Computed values

Calculations on FrCsRhF$_{5}$ in Pmmm with DFT-LDA (remark: doubtful: it includes the strain energy of another functional's geometry) yield an E$_{form}$ of -2.38 eV per atom.
When unstrained GdScO3 (Pnma) is measured, the highest zone-centre phonon is 669 cm⁻¹ (single crystal, polarized Raman scattering at room temperature). With GGA-PBEsol, we obtain for GdScO3 in Pnma (-2% uniaxial strain along [001]) (remark: without LO-TO splitting) a top zone-centre optical mode of 660 cm^-1.
With r²SCAN, we obtain for EuCo2Ge2 in I4/mmm a net magnetization of 1.39 μB/atom.
With r²SCAN, we obtain for LiNbO3-type ZnGeO3 in R3c (+5.4% shear strain between [1-100] and [11-20]) a nearest-neighbor distance averaged over all atoms of 1.883 angstrom, a d$_{min}$(Ge–first shell) of 1.846 angstrom and a d$_{max}$ from Ge to its first coordination shell of 1.998 angstrom.